Calculated properties

| Compound | Symmetry | System | measured | Functional | Remark | Result |
|---|---|---|---|---|---|---|
| Mn$_2$SeTe | P2/m | under uniaxial strain of -1.5% in the [001] direction | Mn2SeTe (alloy, P63mc): band gap = 2.7 eV (film, UV-visible optical transmission) | DFT (PBE) | - | calculated band-gap energy 0.18 eV |
| half-Heusler HfCoBi | F$\bar{4}$3m | - | - | DFT (PBEsol) | - | lowest zone-centre optic mode frequency (negative when imaginary) 151.8 1/cm |
| YSc$_2$InN$_4$ | Cmme | - | - | DFT (PBEsol) | - | density ρ 5.885 g/cm3; average nearest-neighbor distance 2.261 Å; unit-cell edge length a 6.568 Å; unit-cell edge length b 9.188 Å; c 6.541 Å |
| MgZnO$_2$ | Pmn2$_1$ | - | - | SCAN | - | average electron effective mass 0.29 m_e |
| CSi$_3$O$_8$ | C2 | - | - | SevenNet-l3i5+D3(BJ) (machine-learned potential) | - | lowest zone-centre optic mode frequency (negative when imaginary) 73.36 1/cm |
| vanadium disulfide | - | sheet, in-plane uniaxial ε = +3%, ⊥ shortest lattice translation | - | r2SCAN meta-GGA | - | WF 5.65 eV |
| HZO | Pc | - | - | PET-MAD-S 1.6 (machine-learned potential) | - | average volume per atom 11.3 Å3/atom |
| Hf3TiO8 | P-42m | on the lattice of Hf3ZrO8 | - | DFT (PBEsol) | - | average nearest-neighbor distance 1.997 Å; mean bond length between the Ti site and its 4 nearest neighbours 1.870 Å |
| Sc3GaAl2N6 | Cm | +3.38% shear strain between [100] and [001] | - | DFT (PBEsol) | - | hole effective mass (harmonic mean over directions) 1.576 m_e; total energy per atom referenced to zero strain 4.472 meV per atom; shear stress τ 3.480 GPa |
| CoAg | Cmmm | - | - | PET-OMat-S (machine-learned potential) | - | average volume per atom 14.7 Å3/atom |
| TiMoCSi | R3m | - | - | LAK | - | DOS within ~0.2 eV of E$_F$ 0.713 states/eV per atom; average v$_F$ 3.640 10⁵ m/s |
| TaNb$_4$CN$_4$ | Amm2 | - | - | PET-OMAD-S (machine-learned potential) | - | incompressibility 294 GPa |
| Sr2TiSnO6 | P4/mmm | - | - | MACE-MPA-0 (machine-learned potential) | - | average volume per atom 13.0 Å3/atom |
| HfZr$_3$S$_8$ | P$\bar{4}$m2 | at a pressure of 1.5 GPa | - | HSE06@PBE | - | calculated lowest direct band-gap energy E$_{dir}$ 1.865 eV |
| W$_3$TaSe$_6$Te$_2$ | P$\bar{6}$m2 | - | - | DFT (PBEsol) | doubtful: it includes the strain energy of another functional's geometry | formation energy from the elements -0.51 eV per atom |
| TlTi$_5$Se$_8$ | C2/m | at a pressure of 2 GPa | TlTi5Se8 (C2/m): a = 18.773, b = 3.583, c = 9.107 Å (diffraction, on the paper's own axes) | DFT (PBE) | - | unit-cell edge length a 18.68 Å; unit-cell edge length b 3.536 Å; c 9.107 Å; density ρ 6.126 g/cm3; average nearest-neighbor distance 2.590 Å; smallest first-neighbour distance of thallium 3.424 Å |